DFT results

| crystal | space group | theory | result | observed |
|---|---|---|---|---|
| monoclinic La6P2NTe3 | C2/m, No. 12 | r2SCAN+rVV10 | bare Drude plasma energy 3.00 eV; minimum unscreened plasma energy over polarizations 2.04 eV; lowest bulk plasmon energy 14.25 eV; α_s (opaque sample) 66 %; luminous transmittance of a 10 nm thick film 61 %; width of the hyperbolic region 0.36 eV | - |
| BaAuGa2Sn | I4mm | r2SCAN meta-GGA | bare Drude plasma energy 4.80 eV; minimum unscreened plasma energy over polarizations 3.53 eV; lowest bulk plasmon energy 11.57 eV; plasmonic FOM (−Re ε/Im ε) at 633 nm 0.01; α_s (opaque sample) 40 %; luminous transmittance of a 10 nm thick film 23 % | - |
| hexagonal Rh6Ge2Si | P-62m, No. 189 | r2SCAN meta-GGA | bare Drude plasma energy 2.71 eV; minimum unscreened plasma energy over polarizations 2.28 eV; lowest bulk plasmon energy 22.50 eV; plasmonic FOM (−Re ε/Im ε) at 633 nm 0.37; α_s (opaque sample) 39 %; luminous transmittance of a 10 nm thick film 24 % | - |
| orthorhombic InCu3S4 | Pmn21, No. 31 | r2SCAN meta-GGA | bare Drude plasma energy 2.87 eV; minimum unscreened plasma energy over polarizations 2.26 eV; lowest bulk plasmon energy 1.72 eV; width Δ(ħω) of the transparency band above the plasmon 0.64 eV; α_s (opaque sample) 58 %; luminous transmittance of a 10 nm thick film 88 % | - |
| orthorhombic Ag2Pd3Y | Cmmm, No. 65 | r2SCAN meta-GGA | bare Drude plasma energy 4.87 eV; minimum unscreened plasma energy over polarizations 4.12 eV; lowest bulk plasmon energy 8.09 eV; α_s (opaque sample) 45 %; luminous transmittance of a 10 nm thick film 30 %; width of the hyperbolic region 0.00 eV | - |
| Tl3Pb2BiSe6 | C2/m | r2SCAN+rVV10 | bare Drude plasma energy 3.46 eV; minimum unscreened plasma energy over polarizations 3.35 eV; lowest bulk plasmon energy 1.02 eV; width Δ(ħω) of the transparency band above the plasmon 0.00 eV; α_s (opaque sample) 55 %; luminous transmittance of a 10 nm thick film 31 % | - |
| Cu2P | Fm-3m | r2SCAN meta-GGA | bare Drude plasma energy 7.00 eV; lowest bulk plasmon energy 2.26 eV; width Δ(ħω) of the transparency band above the plasmon 0.58 eV; plasmonic FOM (−Re ε/Im ε) at 633 nm 5.3; α_s (opaque sample) 29 %; luminous transmittance of a 10 nm thick film 91 % | - |
| orthorhombic NiCa | Pnma, No. 62 | r2SCAN meta-GGA | bare Drude plasma energy 2.89 eV; minimum unscreened plasma energy over polarizations 2.44 eV; lowest bulk plasmon energy 7.38 eV; plasmonic FOM (−Re ε/Im ε) at 633 nm 0.05; α_s (opaque sample) 46 %; luminous transmittance of a 10 nm thick film 30 % | - |
| monoclinic La6Ge2PS3 | C2/m, No. 12 | r2SCAN+rVV10 | bare Drude plasma energy 2.74 eV; minimum unscreened plasma energy over polarizations 2.61 eV; lowest bulk plasmon energy 11.76 eV; α_s (opaque sample) 66 %; luminous transmittance of a 10 nm thick film 53 %; width of the hyperbolic region 0.00 eV | - |
| tetragonal Ga5AgLa | P4/mmm, No. 123 | r2SCAN meta-GGA | bare Drude plasma energy 5.71 eV; minimum unscreened plasma energy over polarizations 4.66 eV; lowest bulk plasmon energy 13.44 eV; plasmonic FOM (−Re ε/Im ε) at 633 nm 0.64; α_s (opaque sample) 27 %; luminous transmittance of a 10 nm thick film 17 % | - |
| orthorhombic Ti5B6 | Cmmm, No. 65 | r2SCAN meta-GGA | bare Drude plasma energy 3.95 eV; minimum unscreened plasma energy over polarizations 2.65 eV; lowest bulk plasmon energy 21.55 eV; α_s (opaque sample) 48 %; luminous transmittance of a 10 nm thick film 26 %; width of the hyperbolic region 0.00 eV | - |
| hexagonal In2Pt3Mg3 | P63/mcm, No. 193 | r2SCAN meta-GGA | bare Drude plasma energy 4.88 eV; lowest bulk plasmon energy 11.56 eV; plasmonic FOM (−Re ε/Im ε) at 633 nm 1.4; α_s (opaque sample) 25 %; luminous transmittance of a 10 nm thick film 34 %; width of the hyperbolic region 0.00 eV | - |
| orthorhombic SnIn2Au2 | Cmcm, No. 63 | r2SCAN meta-GGA | bare Drude plasma energy 5.97 eV; minimum unscreened plasma energy over polarizations 4.53 eV; lowest bulk plasmon energy 11.55 eV; plasmonic FOM (−Re ε/Im ε) at 633 nm 0.54; α_s (opaque sample) 26 %; luminous transmittance of a 10 nm thick film 17 % | - |
| bcc tantalum | - | r2SCAN meta-GGA | bare Drude plasma energy 8.85 eV; lowest bulk plasmon energy 21.90 eV; plasmonic FOM (−Re ε/Im ε) at 633 nm 0.74; α_s (opaque sample) 32 %; luminous transmittance of a 10 nm thick film 48 %; mean ε2 over 800–2500 nm (interband only, no Drude term) 5.1 | plasma energy = 7.2 eV (295 K, Drude fit) |
| tetragonal Th5Ge4As | I4/m, No. 87 | r2SCAN meta-GGA | bare Drude plasma energy 2.81 eV; lowest bulk plasmon energy 11.51 eV; α_s (opaque sample) 56 %; luminous transmittance of a 10 nm thick film 33 %; width of the hyperbolic region 0.00 eV; mean ε2 over 800–2500 nm (interband only, no Drude term) 14 | - |
| Y3Ga2Ge3 | I4cm | r2SCAN meta-GGA | bare Drude plasma energy 2.91 eV; minimum unscreened plasma energy over polarizations 2.55 eV; lowest bulk plasmon energy 15.15 eV; plasmonic FOM (−Re ε/Im ε) at 633 nm 0.02; α_s (opaque sample) 43 %; luminous transmittance of a 10 nm thick film 21 % | - |